First-principles data

Experiment gives Ba3Zr2S7 (P42/mnm) a volume of 26.32 Å³/atom (153 K, diffraction). Calculations on Ba₃Zr₂S₇ (P4₂/mnm) with r2SCAN yield a volume of 26.9 Å³/atom.

Experiment gives Na2In2SiS6 (Cc) a volume of 24.43 Å³/atom (293 K, diffraction). Calculations on Na₂In₂SiS₆ (Cc) with PBEsol yield a volume of 24.9 Å³/atom.

Measurements on Nd3Ni13B2 (P6/mmm) find a volume of 13.14 Å³/atom (diffraction). Calculations on Nd₃Ni₁₃B₂ (P6/mmm) with rVV10 yield a volume of 13.6 Å³/atom.

Calculations on Nb₅Ge₃ (I4/mcm) with revPBE+D3 yield a volume of 16.0 Å³/atom.

As measured, Bi2MnTe4 (R-3m) has a volume of 31.69 Å³/atom (diffraction). Calculations on Bi₂MnTe₄ (R3̄m) with BEEF-vdW yield a volume of 34.1 Å³/atom.

Experiment gives Fe2(SeO3)3 (P63/m) a volume of 14.04 Å³/atom (293 K, diffraction). Calculations on Fe₂(SeO₃)₃ (P6₃/m) with r²SCAN+U yield a volume of 14.4 Å³/atom.

Experimentally, KNbO3 (P4mm) has a volume of 12.98 Å³/atom (diffraction). With RPBE, we obtain for KNbO3 (Pm-3m) a volume of 13.4 Å³/atom.

Experiment gives K3Cu3Th2S7 (Pbcn) a volume of 23.32 Å³/atom (273 K, diffraction). Calculations on K₃Cu₃Th₂S₇ (Cmcm) with AM05 yield a volume of 23.4 Å³/atom.

With PBEsol, we obtain for inverse Heusler Fe₂CoSi a volume of 10.6 Å³/atom.

In experiments on MgMoO4 (C2/m), the volume is 13.23 Å³/atom (293 K, diffraction). Calculations on wolframite-type MgMoO₄ with PBE+D3 yield a volume of 11.0 Å³/atom.

In experiments on CuSe (P63/mmc), the volume is 19.31 Å³/atom (diffraction). Calculations on hexagonal CuSe with HSEsol yield a volume of 19.5 Å³/atom.

With r2SCAN, we obtain for Sr(OH)2 (Pnma) a volume of 11.6 Å³/atom.

In the lab, Tl3PS4 (Pnma) shows a volume of 26.53 Å³/atom (diffraction). With r²SCAN0, we obtain for Tl₃PS₄ (Pnma) a volume of 27.9 Å³/atom.

Measurements on LiTi2O4 (Fd-3m) find a volume of 10.55 Å³/atom (diffraction). With MS2, we obtain for spinel LiTi2O4 (Fd-3m) a volume of 10.5 Å³/atom.

Experiment gives LiBr (Fm-3m) a volume of 20.81 Å³/atom (diffraction). Calculations on rock-salt LiBr with r2SCAN yield a volume of 20.6 Å³/atom.

Experiment gives GaV4Se8 (F-43m) a volume of 20.02 Å³/atom (diffraction). Calculations on lacunar spinel GaV₄Se₈ (F4̄3m) with BLYP yield a volume of 22.2 Å³/atom.

In the lab, Cs (Im-3m) shows a volume of 111.66 Å³/atom (78 K, diffraction). Calculations on Cs-I with revPBE+D3 yield a volume of 117.9 Å³/atom.

In the lab, CrO2 (P42/mnm) shows a volume of 9.50 Å³/atom (diffraction). With MS2, we obtain for rutile CrO₂ (P4₂/mnm) a volume of 9.4 Å³/atom.

Experimentally, Ca4GdO(BO3)3 (Cm) has a volume of 12.49 Å³/atom (diffraction). Calculations on Ca₄GdO(BO₃)₃ (Cm) with optB88-vdW yield a volume of 12.6 Å³/atom.

In experiments on TlInTe2 (I4/mcm), the volume is 32.38 Å³/atom (diffraction). With B3LYP, we obtain for tetragonal TlInTe₂ a volume of 38.0 Å³/atom.

Experiment gives MnSi (P213) a volume of 11.82 Å³/atom (diffraction). Calculations on B20 MnSi with r2SCAN yield a volume of 11.8 Å³/atom.

In the lab, ErSi (Cmcm) shows a volume of 20.52 Å³/atom (diffraction). Calculations on ErSi (Cmcm) with r²SCAN+rVV10 yield a volume of 20.6 Å³/atom.

Experimentally, NiS2 (Pa-3) has a volume of 15.33 Å³/atom (diffraction). With r2SCAN, we obtain for vaesite (NiS₂) a volume of 15.4 Å³/atom.

In the lab, BaH2 (Pnma) shows a volume of 18.54 Å³/atom (diffraction). Calculations on BaH₂ (Pnma) with revPBE+D3 yield a volume of 17.9 Å³/atom.

With vdW-DF2, we obtain for 1T-HfTe2 (P-3m1) a volume of 35.2 Å³/atom.

In experiments on BeSiN2 (Pna21), the volume is 8.36 Å³/atom (diffraction). With r2SCAN, we obtain for wurtzite-derived BeSiN₂ a volume of 8.3 Å³/atom.

In experiments on Cu3Sn (Cmcm), the volume is 14.29 Å³/atom (293 K, diffraction). Calculations on epsilon-Cu₃Sn (Cmcm) with LDA yield a volume of 13.3 Å³/atom.

As measured, NaBO2 (R-3c) has a volume of 11.08 Å³/atom (diffraction). With PBEsol, we obtain for NaBO₂ (R3̄c) a volume of 10.9 Å³/atom.

Experimentally, BaRuO3 (R-3m) has a volume of 13.78 Å³/atom (diffraction). With HSEsol, we obtain for 9R-BaRuO₃ (R3̄m) a volume of 13.3 Å³/atom.

In the lab, Mn2VGa (Fm-3m) shows a volume of 14.15 Å³/atom (diffraction). With optB88-vdW, we obtain for Heusler Mn₂VGa a volume of 12.2 Å³/atom.

Calculations on Heusler Ru2MnSi (Fm-3m) with HSE06+D3 yield a volume of 12.3 Å³/atom.

When GdNi (Cmcm) is measured, the volume is 20.62 Å³/atom (diffraction). With PBE+D3, we obtain for GdNi (Cmcm) a volume of 19.6 Å³/atom.